DFT results

Within r2SCAN, the (21-31) surface of LaCo3Pt2 in P6/mmm is found to have a γ_surf of 1.5 J/m2.

Fluorine incorporated on the oxygen sublattice in AlBiTeO6 in P312 was studied in the study of a defect in HSE06 (on r2SCAN's structures), where its dopant donor ionisation energy from the conduction-band edge calculated with HSE06 equals 1.59 eV, its E_A − E_VBM of the defect (HSE06) equals 2.29 eV and its deepest defect transition level measured from the nearer of the VBM and CBM (HSE06) equals 1.59 eV.

Within r2SCAN, Ti2PbO in Cmcm is found to have a magnetization M of 0.1 μB/atom.

Mg5PdSn12O30 in Amm2 was studied in HSE06, where its calculated electronic band gap equals 2.0 eV.

Sc2CdSe4 in Fd-3m was studied in r2SCAN+rVV10, where its theoretical density equals 4.86 g/cm3, its energy relative to competing phases equals -3 meV/atom and its atomisation energy per atom equals 4.56 eV per atom.

Within r2SCAN+rVV10, stannite-type HgCu2SiTe4 is found to have a ΔE_f of -0.1 eV per atom.

Within r2SCAN, MnV2O3 in Cmcm is found to have a theoretical density of 5.66 g/cm3, an energy relative to competing phases of 137 meV/atom and an atomisation energy per atom of 5.58 eV per atom.

AlMn9 in P4/mmm was studied in r2SCAN (remark: the magnetic order is undecided), where its magnetization M equals 0.4 μB/atom.

Within r2SCAN, a (112) slab of GaNaGeO4 in I-4 is found to have a γ_surf of 1.2 J/m2.

Within r2SCAN, Al19ZrHfB42 in Pm is found to have a mean atomic volume of 9 Å³ per atom.

Within HSE06, Cd30SnSe22S10 in Cm is found to have a calculated E_g^dir of 1.38 eV.

A (110) slab of CoAsO4 in I41md (on: anion, u: Co 4) was studied in r2SCAN+U with 4 eV on Co, where its E_ads(H) on an anion equals -2.25 eV.

Mn5Y6CaO18 in P1 was studied in r2SCAN+U, where its mean atomic volume equals 12 Å³ per atom.

pyrite-type IrTe2 was studied in r2SCAN+rVV10, where its mean atomic volume equals 23 Å³ per atom. In the lab, IrTe2 (C2) shows a volume of 23.77 Å³/atom (100 K, diffraction).

Lu10Li10O19 in P2 was studied in r2SCAN, where its bulk elastic modulus equals 108 GPa.

KCu3Ni3ScP8O28 in P2 was studied in HSEsol (remark: the magnetic order is undecided), where its magnetization M equals 0.0 μB/atom.